Q: What does HSE06@PBE give for a nanosheet of antimony tribromide in C2/m (2 layers)?
A: The calculated smallest direct gap is 3.126 eV.

Task: estimate the HSE06@PBE result for B4 magnesium sulfide(10-10) (13.9 Å film).
Answer: calculated smallest direct gap 4.294 eV

Q: What does PBE+D3(BJ) give for a nanosheet of BiSb3Se4Te2 in Pm (2 layers)?
A: The calculated smallest direct gap is 0.515 eV.

Q: What does PBEsol give for the (100) surface of KAg2SbTe4 in I-42m (14.6 Å film)?
A: The calculated smallest direct gap is 0.533 eV.

Task: estimate the LDA result for a nanosheet of Hf3S5Se3Zr in Pm (1 layer).
Answer: calculated smallest direct gap 0.714 eV

Task: estimate the HSE06 result for the (010) surface of Sc2In3AlN6 in C2/m (9.6 Å film).
Answer: calculated smallest direct gap 1.249 eV

In experiments on bulk Ga2S3 (monoclinic, Cc), the band gap is 3.05 eV (single crystal, 300 K, thermoreflectance).
Task: estimate the LDA result for gallium(III) sulfide(100) in Imm2 (12.6 Å film).
Answer: calculated smallest direct gap 1.804 eV

In the lab, bulk LiBr (NaCl structure, Fm-3m) shows a band gap of 7.6 eV.
Q: What does PBEsol give for B1 lithium bromide(001) (13.8 Å film)?
A: The calculated smallest direct gap is 4.932 eV.

Task: estimate the HSE06@PBE result for AlB2N3 in Cc.
Answer: calculated smallest direct gap 4.819 eV

Q: What does r2SCAN give for Mg2S3SeZn2(11-20) in P3m1 (7.9 Å film)?
A: The calculated smallest direct gap is 3.170 eV.

Experiment gives GaSe (P63mc) a band gap of 2.3 eV (film, 3 layers, 77 K, scanning tunnelling spectroscopy).
Q: What does HSE06@PBE give for a sheet of delta-GaSe in P63mc (2 layers)?
A: The calculated smallest direct gap is 2.273 eV.

Measurements on bulk Y2O3 (cubic, Ia-3) find a band gap of 5.6 eV.
Task: estimate the PBEsol result for yttria(0001) in R-3c (7.6 Å film).
Answer: calculated smallest direct gap 2.963 eV